Calculations on Pb3Te2Br2 (space group C2/m) (+1.5% biaxial strain in the (001) plane) with r2SCAN0 yield an onset energy of strong light absorption (abs. coeff. 10/μm) of 2.943 eV, a power reflection coefficient at 589 nm of 26.86 %, a refractive index at 589 nm of 3.152, an extinction coefficient k at 589 nm of 0.000, a refractive index at 193 nm of 0.971 and an extinction coefficient k at 193 nm of 1.883.

Calculations on BaCaPH (space group P63mc) with r²SCAN yield a bulk modulus B of 35 GPa.

With HSE06+D3(BJ), we obtain for monoclinic NbWS4 (space group P2/m) (remark: doubtful: it includes the strain energy of another functional's geometry) an enthalpy of formation of -0.9 eV/atom.

With PBEsol, we obtain for rhombohedral CaInI3 (space group R3m) a bulk modulus B of 14 GPa.

Calculations on KBiHf2O6 (space group R3) with r²SCAN yield a CBM effective mass of 0.51 m_0.

Calculations on monoclinic LiFeBr2I2 (space group C2) (+1.5% equibiaxial strain in (001), other strain components zero) with HSEsol yield a CBM effective mass of 8.03 m_0.

Experimentally, Ag3Sn (Pmmn) has a band gap of 0 eV (a metal, no gap). Calculations on orthorhombic Ag3Sn with HISS yield a theoretical VBM–CBM gap of 0.0 eV.

Calculations on Ta3WC4 (space group Pm-3m) with TM yield a mean atomic volume of 11 Å3/atom.

With WC, we obtain for Mg2HgMnTe4 (space group P3m1) (remark: not the ground state) a net magnetization of 0.6 μ_B/atom.

With PBEsol, we obtain for cubic V3Zn (space group Pm-3m) an enthalpy of formation of 0.1 eV/atom.

With GFN1-xTB (tight binding), we obtain for GaBi4Se7 (space group P-3m1) an elastic stiffness coefficient c44 of 16.98 GPa and a Poisson's ratio (Hill) of 0.359.

With LDA, we obtain for trigonal KMnBiCl6 (space group P312) (moments aligned ferromagnetically) (remark: doubtful: it relaxed to a cell whose proportions differ from the given one's by over 8%) an enthalpy of formation of -1.5 eV/atom.

Calculations on orthorhombic SbNS2Cl6 (space group Immm) (at 4 gigapascals) with r2SCAN+D3(BJ) yield a theoretical VBM–CBM gap of 1.5 eV.

Calculations on rhombohedral ScC3O6H3 (space group R3m) with SCAN (remark: doubtful: it includes the strain energy of another functional's geometry) yield an enthalpy of formation of -1.5 eV/atom.

With PET-MAD-S 1.6 (machine-learned potential), we obtain for Mo4GaSiC2 (space group P-6m2) a G_Hill of 77.41 GPa, an E_VRH of 204.5 GPa, an elastic stiffness coefficient c11 of 268.4 GPa, an elastic stiffness coefficient c12 of 112.2 GPa, an elastic stiffness coefficient c13 of 174.6 GPa and an elastic stiffness coefficient c33 of 273.0 GPa.

With PBEsol+SOC, we obtain for tetragonal URh2Ge2 (space group P4/nmm) (remark: not the ground state; doubtful) a density of states N(E) averaged over approximately E_F ± 0.2 eV of 1.520 states/eV per atom, a highest spin magnetic moment among all atomic sites of 1.183 μB and a highest atom-resolved orbital moment m_L in absolute value of 1.944 μB.

Calculations on tetragonal NbMoAl6 (space group P4/mmm) (uniaxial ε_[001] = -4.5%, ε_⊥ = 0) with r²SCAN yield a density of states N(E) averaged over approximately E_F ± 0.2 eV of 0.421 states/eV per atom, a strain energy per atom of 28.74 meV atom⁻¹ and a uniaxial stress σ (positive in tension) of -14.10 GPa.

With HSE06, we obtain for monoclinic Hf3VO8 (space group Pm) a theoretical VBM–CBM gap of 2.5 eV.

With r²SCAN, we obtain for orthorhombic BeCd3Se2Te2 (space group Pmm2) an onset energy of strong light absorption (abs. coeff. 10/μm) of 2.566 eV, a power reflection coefficient at 589 nm of 24.75 %, a refractive index at 589 nm of 2.964, a refractive index at 193 nm of 1.747 and an extinction coefficient k at 193 nm of 2.066.

Calculations on rhombohedral KReBr6 (space group R-3) ((0001)-plane biaxial strain: -3%) with revTPSS yield a theoretical VBM–CBM gap of 0.0 eV.

Calculations on trigonal In2Al2STe3 (space group P3m1) ((0001)-plane biaxial strain: +2%) with PBEsol+D3(BJ) yield a CBM effective mass of 0.16 m_0.

With MS1, we obtain for trigonal YLuN2 (space group P-3m1) (at 16 gigapascals) (remark: doubtful) an extinction coefficient k at 589 nm of 0.876.

With HSE06, we obtain for orthorhombic Ga4PAsSb2 (space group Amm2) (at 1 gigapascals) a mean atomic volume of 25 Å3/atom.

Calculations on NaClF (space group I4/mmm) (+0.8% biaxial strain in the (110) plane) with HSE06 yield a cell length a of 3.374 Å, a c lattice constant of 18.98 Å, a density of 2.381 g/cm^3, a mean nearest-neighbour distance of 2.194 Å, a shortest Na–neighbor distance in the first coordination shell of 2.297 Å and a maximum first-shell Na–neighbour separation r_max of 2.403 Å.

When In3S4 (Fd-3m) is measured, the volume is 22.02 Å³/atom (diffraction). With LDA, we obtain for orthorhombic In3S4 (space group Cmmm) a mean atomic volume of 22 Å3/atom.

Calculations on monoclinic zirconium trisulphide (ZrS3) (space group P21/m) (uniaxial ε_[001] = -2.25%, ε_⊥ = 0) with rev-vdW-DF2 (remark: doubtful: the result may have an error that comes from the set-up or the analysis) yield a CBM effective mass of 0.80 m_0.

With HSE06+D3, we obtain for monoclinic C3Cl3N3 (space group C2/c) a theoretical direct band gap of 5.535 eV and a harmonic mean of the directional hole effective masses of 2.011 m_0.

In the lab, unstrained C4H4N8O2 (P21/c) shows a volume of 10.03 Å³/atom (153 K, diffraction). With MACE-MPA-0+D3(BJ) (machine-learned potential), we obtain for C4H4N8O2 (space group P21/c) (+2.4% uniaxial strain along [001]) a mean atomic volume of 11 Å3/atom.

With rVV10, we obtain for tetragonal Mg6OsS6O2 (space group I4/mmm) a net magnetization of 0.1 μ_B/atom.

Calculations on C10H6O6 (space group C2/c) (at 1.5 GPa) with HSE06+D3(BJ) yield a theoretical VBM–CBM gap of 3.3 eV.

Calculations on tetragonal Hf3Sn2 (space group P4/mbm) with optB86b-vdW yield a density of states N(E) averaged over approximately E_F ± 0.2 eV of 0.739 states/eV per atom.

With mBJ, we obtain for Bi3NbO7 (space group C2221) (+1.6% biaxial strain in the (010) plane) a CBM effective mass of 0.90 m_0.